Crystal	Space group	Case	observed	Functional	Volume [Å³/atom]
Mg2ScSn	P4/mmm	at 4 GPa	-	HISS	20.4
P1 S1 Sc1	P4/nmm	-	-	r²SCAN	16.6
Au3 Ge1 Sr2	R-3m	ε_biax = -0.75% in the (0001) plane	-	r²SCAN	22.5
Cu1 In1 Zr1	F-43m	-	-	MACE-MPA-0 (machine-learned potential)	20.5
YNi2	Fd-3m	-	volume = 15.04 Å³/atom (diffraction)	HSEsol	14.6
Ge1 O4 Rh1	Cmmm	[010] axis strained uniaxially by -1%	-	r²SCAN	9.8
ordered Hf0.5Zr0.5CrMo	Imm2	-	-	SG4	16.1
Br4 Fr2 I1 Li3	Cm	-	-	r²SCAN+D3(BJ)-ATM	33.1
Ir3 Ni5 Ta4	C2/m	-	-	HSE	13.8
Ba2 Bi2 O5	Ima2	-	-	HSE	19.8
C3 N2 Ti6	C2/m	-	-	GGA-PBEsol	10.5
Ag3PS4	Pmn21	+0.5% biaxial strain in the (001) plane	unstrained Ag3PS4 (Pmn21): volume = 21.32 Å³/atom (diffraction)	HSE	22.1